Computed values

When a Bi dopant on a Sn site (BiSn) in orthorhombic SrSnO$_3$ [Pnma, #62] (site fraction 1/8) is calculated with LDA (remark: doubtful: the moment doesn't fit the electron count, so bands are partly filled on this k-mesh), the cell spin magnetic moment is 0.896 μ_B and the largest local magnetic moment (spin contribution) is 0.147 μ_B.
We ran HSEsol on the (010) surface plane of monoclinic Ag2 S6 Sc2 Sn1 [C2/m, #12] (thickness t = 11.2 Å) and found that its calculated band-gap energy is 1.8 eV.
When tetragonal Cu1 Ge1 Zr1 [P4/nmm, #129] is calculated with r²SCAN, the a-axis lattice constant is 3.812 Å and the c is 6.720 Å.
When the (100) surface plane of tetragonal Cl5 Cs2 Nb1 Se1 [I4mm, #107] (thickness t = 10.9 Å) is calculated with LDA, the calculated lowest direct bandgap is 1.603 eV.
When orthorhombic Nb1 Sn1 [Cmcm, #63] is calculated with r²SCAN, the electronic DOS in a window of about ±0.4 eV centered on the Fermi energy is 0.523 states/eV per atom.
We ran HISS on the (010) surface plane of monoclinic As2 Ga3 In2 N3 [Cm, #8] (thickness t = 5.4 Å) and found that its calculated band-gap energy is 1.8 eV.
We ran HISS on the (010) surface of AgCuGeSe3 [Cc] (6.0 Å film) (remark: doubtful: it includes the strain energy of another functional's geometry) and found that its specific surface energy is 0.4 J m⁻².
We ran PBEsol on the (110) surface plane of monoclinic Ga5 Mg1 [C2/m, #12] (thickness t = 3.7 Å) and found that its mean nearest-neighbor separation is 2.633 Å, its distance between the top and bottom atomic planes of the slab is 2.535 Å and its shortest interatomic distance d$_{min}$ is 2.588 Å.
When Ta4Ru5Co [C2/m] is calculated with GAM, the electronic DOS in a window of about ±0.4 eV centered on the Fermi energy is 0.588 states/eV per atom.
When triclinic Ga2 Se1 Te3 Zn1 [P1, #1] is calculated with HSE06, the ΔE$_f$ is -0.6 eV/atom.
When a Se dopant on a P site (SeP) in chalcopyrite CdGeP$_2$ [I$\bar{4}$2d, #122] (site fraction 1/16) is calculated with HSE06, the calculated maximum gap around the Fermi energy is 1.224 eV and the calculated HOMO-LUMO gap is 0.000 eV. As measured, undoped CdGeP2 (I-42d) has a band gap of 1.8 eV.
When a Li dopant on a Cu site (LiCu) (site 2 of 3) in orthorhombic Al1 Cu1 Ti1 [Amm2, #38] (site fraction 1/12) is calculated with HSE06, the electronic DOS in a window of about ±0.4 eV centered on the Fermi energy is 0.362 states/eV per atom, the near-E$_F$ spin polarization is -0.40 %, the cell spin magnetic moment is 17.18 μ_B and the largest local magnetic moment (spin contribution) is 1.289 μ_B.
When Er substituting for Ir in fcc Ir [Fm-3m] (1 in 27) is calculated with PBEsol, the energy of substitution is -0.3 eV.
When tetragonal Co1 Cr1 Ni2 [P4/mmm, #123] is calculated with LDA (VWN), the calculated band-gap energy is 0.0 eV.
We ran r²SCAN on the (11$\bar{2}$0) surface plane of rhombohedral Cd1 Mg1 Te4 Zn2 [R3m, #160] (thickness t = 4.4 Å) and found that its electron affinity is 2.9 eV.
We ran HSE06 on a neutral Ag-on-Al antisite (AgAl) (site 1 of 3) in monoclinic Ag7 Al5 Y1 [C2, #5] (26-atom simulation cell, with respect to the elemental phases) (remark: doubtful: it includes the strain energy of another functional's geometry) and found that its formation energy is 0.0 eV.
When a Hg dopant on an In site (HgIn) in tetragonal Au2 Cu1 In1 [I$\bar{4}$m2, #119] (site fraction 1/9) is calculated with r²SCAN, the electronic DOS in a window of about ±0.4 eV centered on the Fermi energy is 0.283 states/eV per atom.
When the (100) surface plane of orthorhombic B1 C1 U1 [Cmcm, #63] (thickness t = 9.0 Å) is calculated with PBEsol, the E$_{vac}$ − E$_F$ is 3.5 eV.
When the (0001) surface plane of trigonal Al1 Fe2 [P$\bar{3}$m1, #164] (thickness t = 10.2 Å) is calculated with PBEsol, the mean nearest-neighbor separation is 2.366 Å, the distance between the top and bottom atomic planes of the slab is 8.790 Å and the shortest interatomic distance d$_{min}$ is 2.249 Å.
When the (110) surface of Ge2C [I41/amd] (3.7 Å film) is calculated with r²SCAN+rVV10, the E$_{vac}$ − E$_F$ is 4.9 eV.
We ran r²SCAN+D3(BJ) on a two-dimensional (2D) nanosheet of tetragonal Hg1 I2 [I4$_1$/amd, #141] (2-layer-thick film) and found that its electron affinity is 4.6 eV.
We ran HISS on the (100) surface plane of tetragonal Fr2 I4 Sn1 [I4/mmm, #139] (thickness t = 6.1 Å) and found that its calculated band-gap energy is 2.5 eV.
When rhombohedral La2 Ni1 O6 Ti1 [R$\bar{3}$, #148] is calculated with PET-OMat-S (machine-learned potential) (remark: not the ground state), the atomic volume is 12 Å3/atom.
We ran r²SCAN on triclinic Ga1 Ge1 In7 P7 [P1, #1] (intermediate defect pair) and found that its a-axis lattice constant is 8.247 Å, its b-axis lattice constant is 8.302 Å, its c is 13.90 Å and its minimum Ge–Ge separation is 5.663 Å.
When C4N2H12Cl [P21/c] is calculated with r²SCAN, the ΔE$_f$ is -0.3 eV/atom.
When neutral interstitial Mo (Mo$_{i}$) in hexagonal Mo2 Te8 V1 W1 [P$\bar{6}$m2, #187] (36-atom simulation cell) is calculated with r²SCAN (remark: doubtful: the moment doesn't fit the electron count, so bands are partly filled on this k-mesh), the cell spin magnetic moment is 0.625 μ_B and the largest local magnetic moment (spin contribution) is 0.262 μ_B.
We ran HSE06 on the (100) surface plane of perovskite ZnGeO$_3$ [Pnma, #62] (thickness t = 10.1 Å) and found that its electron affinity is 4.3 eV.
When the (100) surface of BaPd2Sb2 [P4/nmm] (9.4 Å film) is calculated with HSE12s, the electronic DOS in a window of about ±0.2 eV centered on the Fermi energy is 0.420 states/eV per atom.
When a Mo dopant on a Ga site (MoGa) in zincblende GaAs (site fraction 1/16) is calculated with DD-RSH-CAM, the calculated maximum gap around the Fermi energy is 0.802 eV, the calculated HOMO-LUMO gap is 0.000 eV, the cell spin magnetic moment is 1 μ_B and the largest local magnetic moment (spin contribution) is 0.999 μ_B. When undoped GaAs (F-43m) is measured, the band gap is 1.43 eV (bulk).
When a Ge dopant on a Sb site (GeSb) in hexagonal Al1 C2 Hf4 Sb1 [P$\bar{6}$m2, #187] (site fraction 1/4) is calculated with r²SCAN, the electronic DOS in a window of about ±0.4 eV centered on the Fermi energy is 0.341 states/eV per atom.
When a Sc dopant on a Nb site (ScNb) in hexagonal Ir3 Nb1 Y2 [P6$_3$/mmc, #194] (site fraction 1/6) is calculated with r²SCAN+SOC (remark: doubtful: it includes the strain energy of another functional's geometry), the energy of substitution is -0.4 eV.
We ran r²SCAN+SOC on the (010) surface plane of orthorhombic Ca1 Pt1 Si1 [Pnma, #62] (thickness t = 4.3 Å) and found that its E$_{vac}$ − E$_F$ is 2.7 eV.